{"compound": "Ga4Ta2Y", "space_group": "No. 139", "method": "r²SCAN", "average volume per atom [Å3/atom]": 18}
{"compound": "rock-salt InSb", "space_group": "Fm-3m", "method": "PET-OMAD-S (machine-learned potential)", "average volume per atom [Å3/atom]": 27, "expt.": "InSb (F-43m): volume = 33.85 Å³/atom (diffraction)"}
{"compound": "AlCuGa", "space_group": "No. 107", "method": "HSE06", "remark": "doubtful: it includes the strain energy of another functional's geometry", "enthalpy of formation [eV atom⁻¹]": 0.0}
{"compound": "Hf2NZn", "space_group": "No. 166", "system": "(0001) biaxial strain, ε = -1.2%", "method": "HSE06", "electronic density of states near the Fermi level (within about 0.2 eV) [states/eV per atom]": 0.302, "energy difference ΔE with respect to the unstrained lattice [meV per atom]": 4.333, "mean in-plane stress σ_∥ (positive = tensile) [GPa]": -3.672}